First-principles data

Formula, Space group, Theory, Result, measured
tetragonal thallium molybdenum oxide (Tl₄MoO₅), "I4̄, #82", DFT-r2SCAN, E_form -1.29 eV atom⁻¹, -
rhombohedral zinc aluminum sulfide (ZnAl₂S₄), "R3̄m, #166", r²SCANh, mean atomic volume 20.5 Å^3/atom, ZnAl2S4 (Fd-3m): volume 17.88 Å³/atom (diffraction)
cubic Ba-Au-Bi compound Ba₂AuBi, "Fm3̄m, #225", DFT-HSE06, calculated bandgap 0.75 eV, -
Be3O(CN2)2, P-3m1, DFT-r2SCAN, total magnetic moment per atom 0.00 μ_B/atom, -